Computed values

At the AFQMC level, zinc blende GaN shows an average volume per atom of 11.4 Å3/atom. As measured, GaN (P63mc) has a volume of 11.52 Å³/atom (diffraction).
According to PET-OMAD-S (machine-learned potential), HfPdSi (space group P-6m2) has an average volume per atom of 16.1 Å3/atom. Experiment gives HfPdSi (Pnma) a volume of 16.05 Å³/atom (diffraction).